Calculated properties

As2Te3 in P21/c | r2SCAN+rVV10 | atomic volume: 31.6 Å³/atom [measured: As2Te3 (C2/m): volume = 28.47 Å³/atom (diffraction)]
La2O3 in R-3c, (10-10) surface | r2SCAN | specific surface energy: 0.98 J/m^2